Computed values

Within MACE-MPA-0 (machine-learned potential), orthorhombic SnGe [#69] is found to have a volume of 23.9 Å³/atom. Within PET-MAD-S 1.6 (machine-learned potential), cubic thallium hexachlorostannate (Tl2SnCl6) [#225] (ε_biax = +0.8% in the (110) plane) is found to have a volume of 28.3 Å³/atom. When unstrained Tl2SnCl6 (Fm-3m) is measured, the volume is 27.53 Å³/atom (diffraction). Within PBEsol, IrCu [Pm-3m] is found to have a volume of 12.7 Å³/atom. ilmenite zinc metastannate was studied in PBE, where its volume equals 12.0 Å³/atom. rhombohedral BaAl2HfO6 [#155] was studied in PBE, where its volume equals 11.2 Å³/atom. D019 YAl3 [P63/mmc] was studied in PBEsol, where its volume equals 19.2 Å³/atom. Cd6Hg2MgZnTe10 [Pm] was studied in PET-MAD-S 1.6 (machine-learned potential), where its volume equals 34.4 Å³/atom. Within CHGNet 0.3.0 (machine-learned potential), antipolar orthorhombic hafnium oxide is found to have a volume of 11.7 Å³/atom. When it is measured, the volume is 11.04 Å³/atom (diffraction). Within PBE, cubic Sn3Si5 [#215] is found to have a volume of 25.8 Å³/atom. Within r²SCAN, HfTiN2 [Pmmn] is found to have a volume of 10.7 Å³/atom. Within Tersoff (force field), monoclinic Ge4Si [#12] (ε_biax = +0.8% in the (100) plane) is found to have a volume of 22.3 Å³/atom. tetragonal Ba3GeO5 [#140] (ε_biax = +1% in the (001) plane) was studied in rigid-ion Morse (force field), where its volume equals 17.8 Å³/atom. trigonal Hg3Bi2 [#164] was studied in PBEsol (remark: doubtful: it relaxed to a cell whose proportions differ from the given one's by over 8%), where its volume equals 30.3 Å³/atom. Within SevenNet-l3i5 (machine-learned potential), rhombohedral HfSnO4 [#166] (at 10 GPa) is found to have a volume of 10.7 Å³/atom. Pb2ZrSnO6 [P4/mmm] was studied in MACE-MPA-0 (machine-learned potential), where its volume equals 14.4 Å³/atom. CsI [Fm-3m] (+1.5% biaxial strain in the (001) plane) was studied in r²SCAN, where its volume equals 60.7 Å³/atom. Measurements on unstrained CsI (Pm-3m) find a volume of 47.62 Å³/atom (diffraction). Within PBEsol, orthorhombic HfNbO4 [#18] is found to have a volume of 11.9 Å³/atom. Within SevenNet-l3i5 (machine-learned potential), Hg4S3Te [I-42m] (Fmm2 order) is found to have a volume of 29.2 Å³/atom. Within PET-OMat-S (machine-learned potential), orthorhombic Hf3GeO8 [#65] is found to have a volume of 10.6 Å³/atom. Within TPSS, trigonal Cu2AlGaO4 [#164] (ε_biax = -2% in the (0001) plane) is found to have a volume of 10.3 Å³/atom. hexagonal CeIr5 [#191] (at 5 GPa) was studied in r²SCAN, where its volume equals 17.0 Å³/atom. Experimentally, CeIr5 (P6/mmm) at ambient pressure has a volume of 17.43 Å³/atom (diffraction). tetragonal La2GaAlO6 [#127] was studied in PBEsol, where its volume equals 11.2 Å³/atom. Within optB88-vdW, tetragonal NaPb [#123] (remark: doubtful: it relaxed to a cell whose proportions differ from the given one's by over 8%) is found to have a volume of 29.5 Å³/atom. When NaPb (I41/acd) is measured, the volume is 31.04 Å³/atom (diffraction). Within PBEsol, rhombohedral lead metastannate (PbSnO3) [#155] is found to have a volume of 14.8 Å³/atom. As measured, PbSnO3 (Fd-3m) has a volume of 15.39 Å³/atom (diffraction).